Q: What does r2SCAN meta-GGA give for SnAlNb4C2 (#187)?
A: The lattice constant a is 3.176 Å, the lattice constant c is 13.93 Å, the density is 7.385 g/cm³ and the mean distance to the nearest neighbour is 2.376 Å.

Task: estimate the GGA-PBEsol result for BaAgAl2 (R-3m).
Answer: resistivity at 300 K 36 μΩ cm

Task: estimate the r2SCAN meta-GGA result for Sc3LaS4 (#221).
Answer: density 4.136 g/cm³, mean distance to the nearest neighbour 2.722 Å, lattice constant a 5.444 Å, mean distance from Sc to its 6 nearest neighbours 2.722 Å and mean distance from La to its 6 nearest neighbours 2.722 Å

Task: estimate the rev-vdW-DF2 result for Al2NiPt (#8) (remark: doubtful: it includes the strain energy of another functional's geometry).
Answer: energy of formation -0.8 eV per atom

Task: estimate the r2SCAN meta-GGA result for ZnPdYLa (#38).
Answer: electron-phonon coupling constant λ 0.817 and electrons' mean free path at 300 K 2.029 nm

Q: What does r2SCAN+SOC give for AlRuTi (#63)?
A: The computed band gap is 0.0 eV.

Q: What does r2SCAN meta-GGA give for MgScZn2 (Fm-3m)?
A: The resistivity at 300 K is 10 μΩ cm.

Q: What does r2SCAN meta-GGA give for Y2Ru3Ni (R-3m) (on the lattice of Sc2Ru3Ni)?
A: The density of states within about 0.2 eV of the Fermi level is 0.548 states/eV per atom, the Drude plasma energy (mean over directions) is 3.681 eV, the Drude plasma energy (in the basal plane) is 4.341 eV, the Drude plasma energy (along c) is 1.724 eV, the resistivity times mean free path, ρλ (mean over directions) is 17.38 10⁻¹⁶ Ω m² and the resistivity times mean free path, ρλ (in the basal plane) is 12.58 10⁻¹⁶ Ω m².

Task: estimate the r2SCAN meta-GGA result for CaNi2As2 (I4/mmm).
Answer: density 6.248 g/cm³, mean distance to the nearest neighbour 2.503 Å, lattice constant a 4.053 Å, lattice constant c 9.941 Å and mean distance from the Ni site to its 4 nearest neighbours 2.341 Å
In the lab, it shows a = 4.053, c = 9.9 Å.

Task: estimate the HSE06 hybrid DFT result for BaLaIn2 (P4/mmm).
Answer: elastic constant C13 27.77 GPa, elastic constant C33 50.03 GPa, elastic constant C44 27.76 GPa, Poisson's ratio (Hill average) 0.271, longitudinal speed of sound in a polycrystal 3.115 km/s and transverse speed of sound in a polycrystal 1.747 km/s

Q: What does r2SCAN meta-GGA give for AuCu5Ga2 (I4/mmm)?
A: The resistivity at 300 K is 7 μΩ cm.

Q: What does PBEsol+DMFT give for Cu3Au-type Mn3Ge (ε_[001] = +2.4%, uniaxial)?
A: The computed band gap is 0.0 eV.
In the lab, unstrained Mn3Ge (phase not stated) shows a band gap of 0 eV (a metal, no gap).

Q: What does DFT-LDA give for Al3Ga5Sb7As (#6) (remark: doubtful: it includes the strain energy of another functional's geometry)?
A: The energy of formation is -0.1 eV per atom.

Q: What does M05-2X give for SnGeO3 (R-3)?
A: The computed smallest direct gap is 6.300 eV.

Task: estimate the r2SCAN meta-GGA result for VTi2Si3 (#38).
Answer: volume 14 Å³ per atom

Task: estimate the HSE06 hybrid DFT result for SnGe4SSe4 (#160).
Answer: volume 24 Å³ per atom

Q: What does DFT-LDA give for PbIn2GeTe2 (#8) (biaxially strained by +3% in the (001) plane)?
A: The volume is 34 Å³ per atom.

Task: estimate the PET-OMat-S (machine-learned potential) result for KSmSe2 (R-3m).
Answer: lowest optical phonon at the zone centre (negative if imaginary) 86.54 cm⁻¹

Q: What does GFN1-xTB (tight binding) give for InGaBAlP4 (Pm) (-3.6% uniaxial strain along [001])?
A: The energy relative to the unstrained cell is 9.020 meV/atom and the uniaxial stress, positive in tension is -3.837 GPa.

Q: What does GGA-PBEsol give for GaCo4Y (#216) (ε = -3% along [001], all other strain components zero)?
A: The computed band gap is 0.0 eV.

Q: What does GGA-PBEsol give for SrN3F (P21/m)?
A: The hole mass (harmonic mean over directions) is 2.123 m_e, the shear modulus (Hill average) is 20.53 GPa, the Young's modulus (Hill average) is 51.28 GPa, the Poisson's ratio (Hill average) is 0.249 and the longitudinal speed of sound in a polycrystal is 4.226 km/s.

Q: What does BLYP+D3(BJ) give for Na2CsNbO4 (I-42m) (-1% biaxial strain in the (001) plane)?
A: The static permittivity is 6.

Task: estimate the mBEEF result for PdPtLa2P2 (#187).
Answer: volume 21 Å³ per atom

Task: estimate the HSE12s result for ε-Fe2N-type W2C.
Answer: density of states within about 0.2 eV of the Fermi level 0.452 states/eV per atom

Q: What does HLE16 give for Al2CdTe4 (#111)?
A: The mean electronic relative permittivity is 6.078 and the long-wavelength refractive index (mean over directions) is 2.465.

Q: What does GGA-PBEsol give for Lu2CaSbN (#123)?
A: The volume is 20 Å³ per atom.

Q: What does GGA-PBEsol give for Cu2ZnSiSTe3 (Cm)?
A: The energy of formation is -0.2 eV per atom.

Task: estimate the rVV10 result for ZnSbSe2S (#2).
Answer: lowest optical phonon at the zone centre (negative if imaginary) 18.11 cm⁻¹

Task: estimate the r2SCAN+SOC result for InZnAgPd (#216).
Answer: volume 17 Å³ per atom

Q: What does EAM (force field) give for Co5Al3 (Im-3m) (remark: without LO-TO splitting)?
A: The top optical phonon is 377 cm⁻¹.

Task: estimate the r2SCAN+D3(BJ) result for SnS2 (#14).
Answer: volume 28 Å³ per atom

Task: estimate the r2SCAN meta-GGA result for WNa3O3F3 (#146) (ε_[0001] = +1.2%, uniaxial).
Answer: static permittivity 6